| formula | symmetry | expt. | method | V/N [Å3/atom] |
|---|---|---|---|---|
| Ca₅V₄O₁₅ | #1 | - | r2SCAN | 11.8 |
| Sr₈Mn₇TaSe₈O₄₈ | #5 | - | r2SCAN+U | 12.7 |
| CsCoGa₄Sb₂ | #123 | - | r2SCAN | 24.2 |
| Fe3Ru | Fm-3m | - | r2SCAN | 12.5 |
| Zr₃Ti₂ZnSb₃ | #193 | - | r2SCAN+rVV10 | 19.6 |
| Cu3AuSn | P213 | - | r2SCAN | 15.7 |
| BaGaC₃ | #191 | - | r2SCAN+rVV10 | 16.6 |
| BaRu2Al5 | C2/m | - | r2SCANh | 21.0 |
| BaMg₂N₂ | #164 | - | r2SCAN | 15.7 |
| Li3AlGeSe5 | Pna21 | - | r2SCAN | 23.6 |
| MgTiTa₂Mo₂O₁₂ | #65 | - | r2SCAN+rVV10 | 11.1 |
| Zr6GeSi | P-4 | - | r2SCAN | 20.9 |
| Ge₃Se₄S | #12 | - | r2SCAN+rVV10 | 26.6 |
| Hf₂N₂Te | #15 | - | HSE06 | 18.7 |
| AgInTeS | I212121 | - | HSEsol | 28.0 |
| BaSrZrNbO6 | R-3 | - | r2SCAN | 14.6 |
| CaZrN2 | R-3m | - | r2SCAN | 13.3 |
| BaTa10S4 | P4/mmm | - | r2SCAN | 19.5 |
| BaRu2Ge2 | I4/mmm | - | r2SCANh | 21.2 |
| SnV₂Br₆ | #17 | - | r2SCAN | 30.7 |
| TaGeAs | #12 | - | r2SCAN | 18.3 |
| Ta₂BC | #63 | - | r2SCAN | 11.3 |
| RaNbO₃ | #221 | - | r2SCAN | 14.2 |
| Ra₂GeO₄ | #62 | - | r2SCAN | 18.1 |
| Sr₃MoO₆ | #1 | - | r2SCAN | 14.2 |
| beta-aluminum telluride | - | - | r2SCAN+rVV10 | 33.3 |
| ordered Ta₀.₅Nb₀.₅C | #194 | - | PBEsol | 10.9 |
| Mg₅O₄Te | #63 | - | r2SCAN | 14.8 |
| MgGaIO₆ | #150 | - | r2SCAN | 10.7 |
| zincblende magnesium telluride | - | MgTe (P63mc): volume 32.42 Å³/atom (diffraction) | r2SCAN | 33.8 |
| Y15Zr2N19 | P4/mmm | - | r2SCAN | 14.7 |
| zinc-blende GaSb | F-43m | - | HSE06+D3 | 27.6 |